First-principles data

| Crystal | Space group | System | expt. | Method | Remark | Result |
|---|---|---|---|---|---|---|
| Rh$_{2}$GeS$_{5}$ | P$\bar{1}$, triclinic | - | - | r²SCAN+rVV10 | - | atomic volume 18.5 A^3/atom |
| Na$_{2}$Ti$_{8}$RuVO$_{22}$ | P1, triclinic | - | - | r²SCAN+U | - | computed bandgap 1.01 eV |
| MnPd$_{4}$H | Cmmm, orthorhombic | - | - | DFT-r2SCAN | - | atomic volume 12.9 A^3/atom |
| MgRu$_{2}$O$_{6}$ | P$\bar{3}$1m, trigonal | (0001) slab | - | DFT-r2SCAN | may be polar | surface energy σ 1.07 J/m2 |
| WMo6Re2C9 | P-6m2 | - | - | DFT-r2SCAN | - | atomic volume 10.3 A^3/atom |
| Bi$_{4}$Te$_{5}$ | C2/m, monoclinic | - | Bi4Te5 (P-3m1): formation enthalpy -149.2 kJ/mol, or -0.1718 eV/atom (powder, 298 K, EMF of concentration cells) | r²SCAN+rVV10 | - | formation energy from the elements -0.23 eV atom⁻¹ |
| Lu$_{2}$Zn$_{2}$O$_{5}$ | P2$_{1}$/c, monoclinic | - | - | DFT-r2SCAN | - | formation energy from the elements -2.80 eV atom⁻¹ |
| CsSr$_{4}$YAs$_{4}$ | P6$_{3}$/mmc, hexagonal | - | - | DFT-r2SCAN | - | magnetization M 0.00 μ_B/atom |